## Mo1 O7 Pt2 (P21/c)
DFT (PBEsol) results
density ρ: 9.09 g/cm³
signed distance to the hull of all other phases (positive above): 37 meV/atom

## Cs1 Sb1(001) surface (P212121)
r2SCAN+rVV10 results
surface energy γ: 0.2 J/m²

## Cs1 Fe1 O2 (C2)
r2SCAN+U results
theoretical energy gap: 2.0 eV

## Au3 Fe3 Mo1 Sn1 Zn1 (P4mm)
DFT (r2SCAN) results
remark: the magnetic order is undecided
magnetization: 0.65 T
abs(P(EF)): 23 %

## Li2Co (R-3m), (10-11) surface
DFT (r2SCAN) results
surface energy γ: 0.4 J/m²

## Bi1 Cr2 O5 (P212121)
r2SCAN, by a search for non-collinear orders results
net magnetic moment (non-collinear calculation): 0.00 μB per formula unit

## Ga1 Li3 Se4 Sr1 (Pca21)
DFT (r2SCAN) results
formation enthalpy: -1.4 eV per atom

## Ba1 Cu3 (P-3), spin-unpolarized
DFT (r2SCAN) results
density ρ: 5.77 g/cm³
atomisation energy per atom: 3.38 eV per atom
electronic density of states at the Fermi level N(EF): 0.584 per eV per atom

## Gd1 Hf1 Li1 O4 (Pnma)
r2SCAN+rVV10 results
formation enthalpy: -3.5 eV per atom

## Fe2 Pd4 Sn5 Ti2 Zr3 (P42/nmc)
DFT (PBEsol) results
magnetization M: 0.0 Bohr magnetons per atom

## antifluorite Rb2Te(211) surface
r2SCAN+rVV10 results
surface energy γ: 0.3 J/m²

## low-temperature phase MnBi
DFT (r2SCAN) results
formation enthalpy: 0.0 eV per atom
experiment: formation enthalpy = -19.7 kJ/mol, or -0.102 eV per atom

## B8 Nb3 Ti1(20-21) surface (P6/mmm)
DFT (r2SCAN) results
surface energy γ: 2.1 J/m²

## B2 O2 S1 (P1)
DFT (r2SCAN) results
density ρ: 1.68 g/cm³
signed distance to the hull of all other phases (positive above): 18 meV/atom
atomisation energy per atom: 6.05 eV per atom

## Cu2WO5 (C2/m)
r2SCAN+U results
formation enthalpy: -1.4 eV per atom

## Bi3 Rh1 Ti1 (Cmmm)
r2SCAN+rVV10 results
magnetization M: 0.0 Bohr magnetons per atom

## Al2 Ca1 O4 (P21/c)
DD-r2SCANH results
lowest direct band-to-band transition energy minus band gap in DD-r2SCANH: 0.05 eV

## Nb15Fe16Sb16 (I-43m)
DFT (PBEsol) results
density ρ: 8.63 g/cm³
signed distance to the hull of all other phases (positive above): 52 meV/atom
electronic density of states at the Fermi level N(EF): 0.25 per eV per atom

## Y11Sb5O28 (Pm)
DFT (r2SCAN) results
average volume per atom: 13 Å^3/atom

## Mo1 S2 (P42/nmc)
rev-vdW-DF2 results
formation enthalpy: -0.3 eV per atom
experiment: Mo1 S2 (P63/mmc): formation enthalpy = -0.951 eV/atom (298 K)

## Co3 Cu6 Ni1 (R3m), double counting: fixed, bands: pbesol, kelvin: 600
PBEsol+DMFT at 600 K with a fixed double counting, paramagnetic results
paramagnetic DMFT band gap: 0.0 eV
DMFT quasiparticle mass enhancement m*/mb: 2.30
Sommerfeld coefficient γ per formula unit from DMFT: 97.0 mJ/(mol K²)
largest long-lived local moment along one axis in paramagnetic DMFT: 1.00 μ_B
maximum DMFT instantaneous local moment √⟨m_z²⟩: 1.65 μ_B

## Ca2MnAl3 (P4332)
DFT (r2SCAN) results
largest atom-resolved magnetic moment: 3.90 μ_B
magnetization: 0.00 T
abs(P(EF)): 0.00 %
energy of the lowest non-ferromagnetic order relative to the ferromagnetic state: -6 meV per magnetic atom

## Ag1 F6 Na1 Si1 (P-31c)
DFT (r2SCAN) results
density ρ: 3.81 g/cm³
signed distance to the hull of all other phases (positive above): 19 meV/atom
atomisation energy per atom: 4.43 eV per atom

## Ba2 Ge1 Se2 Te2 (P21/m)
r2SCAN+rVV10 results
magnetization M: 0.0 Bohr magnetons per atom